Task: estimate the HSE06@PBE result for GeSiO4 (P3) (P3 order with 50% unlike pairs).
Answer: calculated VBM–CBM gap 5.5 eV

Task: estimate the PET-OMAD-S+D3(BJ) (machine-learned potential) result for yellow InI₃.
Answer: cell volume per atom 37 Å³ per atom

Q: What does CHGNet 0.3.0 (machine-learned potential) give for MoO₂ (molybdenum oxide) (Fd3̄m, no. 227)?
A: The cell volume per atom is 15 Å³ per atom.
In experiments on MoO2 (P21/c), the volume is 10.83 Å³/atom (diffraction).

Task: estimate the MS2 result for WReSe₄ (tungsten rhenium selenide) (P2₁/m, no. 11).
Answer: DOS within ~0.4 eV of EF 0.304 states/eV per atom